HSE06 predicts that ZnGe4O9 (C2) has a mean electron mass of 0.31 m_e.

SevenNet-0 (machine-learned potential) predicts that CoPt8 (I4/mmm) (+1.5% equibiaxial strain in (001), other strain components zero) has an energy relative to the unstrained cell of 9.509 meV/atom and a mean in-plane stress, positive in tension of 6.464 GPa.

WC gives HfRuTe (F-43m) a shear modulus (Hill average) of 60.98 GPa, a Young's modulus (Hill average) of 161.4 GPa, an elastic constant C11 of 241.6 GPa, an elastic constant C12 of 107.1 GPa and an elastic constant C44 of 57.14 GPa.

LDA predicts that RbCsMgCl4 (I4mm) has a calculated band gap of 4.49 eV.

SevenNet-l3i5 (machine-learned potential) gives L21 MnCo2Sb a volume of 13.7 Å³/atom.

r2SCAN+SOC gives AgAl3 (C2/c) (fixed CuAl3 cell) a density of states within about 0.2 eV of the Fermi level of 0.330 states/eV per atom.

HSE06 gives Ba2SrCaSb2 (P-4m2) (remark: without LO-TO splitting) a top optical phonon of 173 cm-1.

r2SCAN gives AlInNb2O8 (Cm) a hole mass (harmonic mean over directions) of 2.741 m_e, a shear modulus (Hill average) of 57.38 GPa, a Young's modulus (Hill average) of 155.4 GPa, a highest zone-centre vibration of the computed cell of 939.8 cm⁻¹, an energy of mixing from AlNbO4 and InNbO4 in the C2/m structure of 50.94 meV/atom and a Poisson's ratio (Hill average) of 0.354.

vdW-DF3-opt1 gives TiSnTe4 (P3m1) (on the lattice of ZrSnTe4) a calculated band gap of 0.00 eV.

HSE06 gives gallium(III) phosphate (I-4) a calculated band gap of 6.86 eV. As measured, GaPO4 (P3121) has a band gap of 7.1 eV.

PBEsol gives NaZnCl3 (R-3) (remark: without LO-TO splitting) a top optical phonon of 256 cm-1.

r2SCAN predicts that Sn7Ge4Si (P3m1) (+1.6% biaxial strain parallel to (0001)) has a strain normal to the (0001) plane of -0.804 %.

PBEsol+DMFT gives FeRh4 (I4/m) (remark: not the ground state) a calculated band gap of 0.00 eV.

r2SCAN predicts that Ag2MgGeTe4 (I-4) has an elastic Debye temperature of 169.9 K.

MACE-MPA-0+D3(BJ) (machine-learned potential) predicts that In3GaSe4 (R3m) (uniaxial [11-20] strain of -1.6%) has an energy relative to the unstrained cell of 1.418 meV/atom and a uniaxial stress, positive in tension of -0.998 GPa.

PET-MAD-S 1.6 (machine-learned potential) predicts that Y3Au3Ag3Al2Ga (Imm2) (uniaxial [001] strain of +1.2%) has a volume of 19.7 Å³/atom.

r2SCAN gives La2PdCuZn4 (Amm2) a density of states within about 0.2 eV of the Fermi level of 0.414 states/eV per atom.

HSE06 gives Cu2PtNiAl2 (P4mm) (remark: without LO-TO splitting) a top optical phonon of 318 cm-1.

PET-MAD-S 1.6+D3(BJ) (machine-learned potential) gives Sb2S2Se (R-3m) (remark: without LO-TO splitting) a top optical phonon of 281 cm-1.

r2SCAN predicts that CsCaP (P4/nmm) (-0.5% biaxial strain parallel to (001)) has a lattice constant a of 5.057 Å, a lattice constant c of 8.136 Å, a density of 3.255 g/cm³, a mean distance to the nearest neighbour of 3.157 Å, a shortest distance from P to its first shell of neighbours of 2.895 Å and a longest distance from P to its first shell of neighbours of 2.895 Å.

r2SCAN gives KBiTe2 (R-3m) a volume of 37.2 Å³/atom.

r2SCAN gives BAl5N4P2 (P3m1) a density of 3.015 g/cm³, a mean distance to the nearest neighbour of 1.890 Å, a lattice constant a of 3.225 Å, a lattice constant c of 16.12 Å and a mean distance from the B site to its 4 nearest neighbours of 1.906 Å.

rMS-RPBEl gives Rh2In3 (P-3m1) (pressure: 4 GPa) a density of states within about 0.2 eV of the Fermi level of 0.629 states/eV per atom.

LDA predicts that HfW (P21/m) (fixed TiW cell) has a density of states within about 0.2 eV of the Fermi level of 0.904 states/eV per atom and a mean Fermi velocity of 4.678 10⁵ m/s.